{"compound": "orthorhombic ordered Ga₀.₅Al₀.₅N", "space_group": "No. 59", "method": "vdW-DF-C09", "average volume per atom [Å^3/atom]": 9.1}
{"compound": "rhombohedral In₃AlSb₂As₂", "space_group": "No. 160", "system": "(0001)-plane biaxial strain: -1.2%", "method": "r2SCAN meta-GGA", "average volume per atom [Å^3/atom]": 29.7}
{"compound": "cubic SrCaAuSb", "space_group": "No. 216", "system": "+1.5% [100] uniaxial strain", "method": "r²SCAN+rVV10", "average volume per atom [Å^3/atom]": 28.3}
{"compound": "rhombohedral Al₅NP₄", "space_group": "No. 160", "method": "r2SCAN meta-GGA", "average volume per atom [Å^3/atom]": 18.4}
{"compound": "CaY2Ag2Au", "space_group": "I4mm", "method": "MACE-MPA-0 (machine-learned potential)", "average volume per atom [Å^3/atom]": 24.5}
{"compound": "hexagonal Sc₃AuIn₂Al₃", "space_group": "No. 189", "method": "DFT (PBEsol)", "average volume per atom [Å^3/atom]": 19.4}
{"compound": "tetragonal K₂TeBr₄", "space_group": "No. 139", "method": "DFT-LDA", "average volume per atom [Å^3/atom]": 31.9}
{"compound": "rhombohedral HfMn₃CuZn", "space_group": "No. 160", "method": "PET-OMat-S (machine-learned potential)", "average volume per atom [Å^3/atom]": 13.2}
{"compound": "monoclinic VCdBr₄", "space_group": "No. 12", "method": "r²SCAN+D3(BJ)", "average volume per atom [Å^3/atom]": 27.3}
{"compound": "cubic Hf₂NbPt", "space_group": "No. 225", "method": "r²SCAN+D3(BJ)", "average volume per atom [Å^3/atom]": 18.0}
{"compound": "hexagonal SrAuSi", "space_group": "No. 194", "method": "r2SCAN meta-GGA", "average volume per atom [Å^3/atom]": 24.6}
{"compound": "tetragonal Ag₃Cu", "space_group": "No. 139", "method": "TM", "average volume per atom [Å^3/atom]": 15.5}
{"compound": "rhombohedral AuIrS₂", "space_group": "No. 166", "system": "-1% [0001] uniaxial strain", "method": "PET-OMAD-S+D3(BJ) (machine-learned potential)", "average volume per atom [Å^3/atom]": 18.2}
{"compound": "monoclinic YHOSe", "space_group": "No. 11", "system": "(001)-plane biaxial strain: -1.5%", "method": "OFR2", "average volume per atom [Å^3/atom]": 16.0}
{"compound": "trigonal Fr₆Te₂SeS", "space_group": "No. 143", "method": "PET-MAD-S 1.6 (machine-learned potential)", "average volume per atom [Å^3/atom]": 47.0}
{"compound": "trigonal Nb₂MoRu₉", "space_group": "No. 164", "method": "SevenNet-0 (machine-learned potential)", "average volume per atom [Å^3/atom]": 14.8}
{"compound": "monoclinic Zn₂Ge₂Bi₃As", "space_group": "No. 5", "method": "HSEsol+SOC", "average volume per atom [Å^3/atom]": 28.4}
{"compound": "rhombohedral Cu₃VS₃Se", "space_group": "No. 160", "method": "WC", "average volume per atom [Å^3/atom]": 19.7}
{"compound": "rhombohedral Au₂CuSn", "space_group": "No. 160", "method": "r²SCAN+D3(BJ)-ATM", "average volume per atom [Å^3/atom]": 18.7}
{"compound": "tetragonal CaZnSi", "space_group": "No. 109", "method": "SevenNet-l3i5 (machine-learned potential)", "average volume per atom [Å^3/atom]": 21.6}
{"compound": "CoNi2Ga", "space_group": "P4/mmm", "method": "HSEsol", "average volume per atom [Å^3/atom]": 11.3}
{"compound": "cubic NiAlGe", "space_group": "No. 216", "system": "+1.6% [110] uniaxial strain", "method": "r²SCAN+SOC", "average volume per atom [Å^3/atom]": 14.7}
{"compound": "monoclinic Ba₃Zn₂Sb₄", "space_group": "No. 12", "method": "r2SCAN meta-GGA", "average volume per atom [Å^3/atom]": 33.7}
{"compound": "Ruddlesden-Popper Ba₂ZrO₄", "method": "r2SCAN meta-GGA", "average volume per atom [Å^3/atom]": 16.9, "experimental value": "volume 17.16 Å³/atom (diffraction)"}